Crystal	Space group	Theory	Remark	Calculated band gap [eV]	experiment
C2H6F3NOSi	P21/c	HSE06	-	7.55	-
monoclinic CaCu3F12Rb2	#12	HSE06	-	0.00	-
La2W2O7(TeO3)2	P-1	r2SCAN	-	3.69	-
RaSr3Ti4O12	P4/mmm	HSE06	-	3.27	-
thiospinel manganese thiochromite	-	HSE06	-	2.20	-
triclinic B2FeGeO6	#2	HSE06	-	3.94	-
cubic IrRh6Sc	#225	r2SCAN	-	0.00	-
orthorhombic zinc metastannate	#62	HSE06	-	3.09	ZnSnO3 (R-3): optical gap 3.7 eV (at an unstated temperature, by optical absorption)
tetragonal CoPt12Rh3	#123	HSE06	-	0.00	-
triclinic FeNaO8P2	#2	HSE06	-	3.99	-
orthorhombic P3Sc2Y	#71	HSE06	-	0.00	-
tetragonal Al9Rh2Y	#141	r2SCAN	-	0.00	-
Mn2GeS4	Fd-3m	HSE06	-	0.48	-
rhombohedral Ag7SbSe6	#146	HSE06	-	0.00	-
GdBiCuO4	I4mm	HSE06	-	2.45	-
trigonal CoF6MgSr	#163	HSE06	-	5.23	-
monoclinic CeHo2Rb3S6	#12	HSE06	4f levels left out	2.94	-
K2EuMgSb2	Pmc21	HSE06	-	1.00	-
Rb2IrCl4F2	C2/m	r2SCAN+rVV10	-	0.26	-
tetragonal Fr4Se4U	#121	HSE06	-	2.84	-
monoclinic B5CdEuO10	#14	HSE06	-	2.79	-
orthorhombic CoNb2Pt5	#38	r2SCAN	-	0.00	-
triclinic AuCl4Pt	#2	HSE06	-	1.43	-
hexagonal FeGaMo	#189	r2SCAN	-	0.00	-